At the PET-OMAD-S (machine-learned potential) level, Y3CuZnAg [I4/mmm, tetragonal] shows a G_VRH of 29.70 GPa, an E_Hill of 77.79 GPa, a highest Γ-point phonon frequency of the simulation cell of 161.3 cm^-1, an Y3CuZn2–Y3CuAg2 mixing energy (P4/mmm endmembers as reference) of 0.983 meV per atom, a νH of 0.309 and an aggregate compressional wave velocity VP of 4.089 km s⁻¹.
According to optB86b-vdW, Cu_Ni (next to 1 Ge, 3 Ni, 6 Ru and 4 Si) in Ru2Ni5Ge2Si2 [P3m1, trigonal] (1 of 15 replaced) has a density of states within about 0.4 eV of the Fermi energy of 0.537 states/eV per atom.
According to HSE06 hybrid DFT, the (100) surface of Ba2HgSbBi [Cmc21] (7.4 Å film) has an electron affinity of 2.7 eV.
According to HSE06 hybrid DFT, neutral V_Ge in Y6Ge2Se3S [P-1, triclinic] (36 atoms per supercell) has a density of states within about 0.4 eV of the Fermi energy of 0.297 states/eV per atom.
According to HISS, the (010) facet of CuNbO3 [P-1, triclinic] (d_slab = 18.0 Å) has a calculated smallest direct gap of 2.762 eV. Measurements on bulk CuNbO3 (C2/m) find a smallest direct gap of 2.09 eV (powder, diffuse reflectance).
At the BEEF-vdW level, U2FeS5 [C2/c] shows a density of states within about 0.4 eV of the Fermi energy of 1.214 states/eV per atom, a spin polarisation of the electronic states near the Fermi level of 80.15 % and a largest on-site spin moment of 1.842 μ_B.
At the r²SCAN+rVV10 level, the (110) facet of Ti2CoCu [P4mm, tetragonal] (d_slab = 4.3 Å) shows a net spin moment of 0.0 μB/atom.
At the HSE12 level, the (10-10) facet of RhCu5 [R32, rhombohedral] (d_slab = 3.8 Å) (remark: doubtful: it includes the strain energy of another functional's geometry) shows a γ_surf of 1.7 J m⁻².
According to DFT (PBEsol), CdHg2Zn2S5 [Cm, monoclinic] has an electron effective mass of 0.08 m₀.
According to MS-PBEl, neutral V_Pt (next to 4 Mg and 5 Sc) in MgSc3Pt2 [Pmc2_1, orthorhombic] (24 atoms per supercell) has a density of states within about 0.4 eV of the Fermi energy of 0.868 states/eV per atom.
According to r2SCAN meta-GGA, Al substituting for Co in HfCoSi [Pnma] (12.5% Al) has a unit-cell parameter a of 6.388 angstrom, a b of 3.799 angstrom, a c-axis lattice parameter of 7.142 angstrom, a mean distance between the dopant and its 4 nearest neighbours of 2.483 angstrom and a lattice volume change on a per-atom basis of 1.602 %.
According to GAM, the (0001) facet of Ti6Al2O [P-3m1, trigonal] (d_slab = 4.6 Å) has a work function of 4.4 eV.